Hf₃TaNi₄GaSn₃ [No. 111] by DFT (r2SCAN) -> bulk modulus B_0 147 GPa
RhSnF₇ (rhodium tin fluoride) [No. 52] by hybrid DFT (HSE06) -> calculated VBM–CBM gap 3.79 eV
TaPd₃Au₄ intermetallic [No. 99] by DFT (r2SCAN) -> density 16.28 g/cm3, atomization energy per atom 4.43 eV per atom, Fermi-level density of states 0.893 per eV per atom
ZnAlAsS [No. 160] by hybrid DFT (HSE06) -> calculated VBM–CBM gap 2.22 eV
Be₅TiN₄ (beryllium titanium nitride) [No. 58] by DFT (r2SCAN) -> bulk modulus B_0 229 GPa
TiMo₂ intermetallic [No. 164] by DFT (r2SCAN) -> mean atomic volume 15.7 Å^3/atom
Gd₃LuMgSi₃O₁₃ [No. 173] by hybrid DFT (HSE06) -> E_form -3.29 eV per atom
BaSr₉Be₄Ti₂N₁₂ [No. 129] by DFT (r2SCAN) -> bulk modulus B_0 88 GPa
Na3Mg4CdOF11 [Pm] by hybrid DFT (HSE06) -> calculated smallest direct gap 4.70 eV, calculated E_g^SOC 4.69 eV
GdRu₂Si (gadolinium ruthenium silicide) [No. 63], (100) surface by DFT (r2SCAN) -> E_vac − E_F 3.88 eV
Ti₂₄Nb₂O₅₃ (titanium niobium oxide) [No. 5] by r²SCAN+U -> calculated VBM–CBM gap 1.74 eV
VFeB₆ (vanadium iron boride) [No. 59] by DFT (r2SCAN) -> E_form -0.29 eV per atom
Tm₂OS₂ [No. 14] by hybrid DFT (HSE06) (remark: 4f levels left out) -> calculated smallest direct gap 3.74 eV
SbP₂N₄ [No. 160] by r²SCAN+rVV10 -> density 4.09 g/cm3, atomization energy per atom 4.45 eV per atom
WO₃ (tungsten oxide) [No. 165] by DFT (r2SCAN) -> E_form -2.31 eV per atom [lab value: WO3 (P21/c): formation enthalpy = -842.9 kJ/mol]
SrSc₄O₆ (strontium scandium oxide) [No. 63] by DFT (r2SCAN) -> net magnetization 0.00 μB per atom